Simulation summary

PBE0 gives ordered Zr1.5Ti0.5GeO6 in C2, monoclinic a calculated band gap of 5.89 eV.

r2SCAN+rVV10 predicts that GaSCl in Pmn21, orthorhombic has a calculated band gap of 3.14 eV.

DFT-r2SCAN predicts that La4Pt2Au in C2/c, monoclinic has a calculated band gap of 0.00 eV.

DFT-HSE06 predicts that Ba2PdZrO6 in Fm-3m, cubic has a calculated band gap of 2.81 eV.

DFT-HSE06 gives caesium iodate in R3m, rhombohedral a calculated band gap of 4.56 eV. In the lab, it shows a band gap of 4.2 eV (powder).

DFT-HSE06 gives pyrochlore-type scandium pyrosilicate a calculated band gap of 5.67 eV.

r2SCAN+rVV10 gives P4O6S4 in I-4c2, tetragonal a calculated band gap of 4.40 eV.

r2SCAN+rVV10 predicts that BaIn2Te4 in C222 has a calculated band gap of 1.09 eV.

DFT-HSE06 gives CsGeSiH in P3m1 a calculated band gap of 1.92 eV.

evGW0 predicts that potassium aluminium molybdate in P-3m1, trigonal has a calculated band gap of 7.25 eV.

r2SCAN+rVV10 gives chromium(VI) fluoride in R-3, rhombohedral a calculated band gap of 2.11 eV.

DFT-HSE06 predicts that GeBrCl in P3m1, trigonal has a calculated band gap of 3.16 eV.

DD-r2SCANH with spin-orbit coupling predicts that BaScHO2 in P4/mmm, tetragonal has a calculated band gap of 4.52 eV.

DFT-HSE06 gives PbBr2O4 in Fddd, orthorhombic a calculated band gap of 2.51 eV.

DFT-HSE06 predicts that LiCuMoO4 in I-4 has a calculated band gap of 2.92 eV.

HSE06+D3 predicts that ZrSnSe3 in R3m has a calculated band gap of 0.00 eV. Experiment gives ZrSnSe3 (orthorhombic needle-like phase, Pnma) a band gap of 1.0 eV (single crystal, 300 K, spectroscopic ellipsometry).

G0W0 with spin-orbit coupling gives TlSeH in P21/m, monoclinic a calculated band gap of 1.85 eV.

DFT-HSE06 gives NaLiZnS2 in P3m1, trigonal a calculated band gap of 3.07 eV. In the lab, NaLiZnS2 (alloy, P-3m1) shows a band gap of 3.41 eV (UV-Vis transmission).

DD-r2SCANH with spin-orbit coupling predicts that molybdic anhydride in R3c, rhombohedral has a calculated band gap of 4.12 eV. In experiments on MoO3 (α, orthorhombic, Pnma), the optical gap is 3.1 eV (powder, 298 K, approximate, UV-Vis diffuse reflectance).

GW (G0W0 from HSE06) predicts that Na3VS4 in I-43m (start: HSE06) has a calculated band gap of 2.42 eV. Experimentally, Na3VS4 (P-421c) has an optical gap of 2.1 eV (roughly, at an unstated temperature, by diffuse reflectance, on a powder).

DFT-r2SCAN gives Ta3TeSe5 in P3m1, trigonal a calculated band gap of 0.00 eV.

an optimally tuned hybrid with spin-orbit coupling gives tetragonal BiOBr in P4/nmm a calculated band gap of 3.21 eV. Experimentally, it has a band gap of 2.8 eV (matlockite (PbFCl type), approximate).

DD-r2SCANH with spin-orbit coupling predicts that K2CdF4 in I4/mmm has a calculated band gap of 9.49 eV.

HSE06+D3 gives Li2ThAs2 in P-3m1 a calculated band gap of 1.37 eV.

DFT-HSE06 predicts that K3BaHTe2 in I4mm, tetragonal has a calculated band gap of 2.69 eV.

DFT-r2SCAN predicts that ordered K0.5Li1.5Hg in P6/mmm, hexagonal has a calculated band gap of 0.00 eV.

DFT-HSE06 predicts that Ba2OBr2 in Ibam has a calculated band gap of 4.42 eV.

DFT-r2SCAN gives Be2PH2Cl3 in C2 a calculated band gap of 5.31 eV.

DFT-HSE06 gives zinc carbodiimide in Cmc21, orthorhombic a calculated band gap of 4.43 eV. When ZnCN2 (I-42d) is measured, the band gap is 4.32 eV (indirect gap).

DFT-r2SCAN predicts that LaSbS in P4/nmm, tetragonal has a calculated band gap of 0.00 eV.

DFT-r2SCAN predicts that BaMgSnS4 in I-4 has a calculated band gap of 3.16 eV.

DFT-HSE06 predicts that Li8ZrO6 in R-3, rhombohedral has a calculated band gap of 6.65 eV.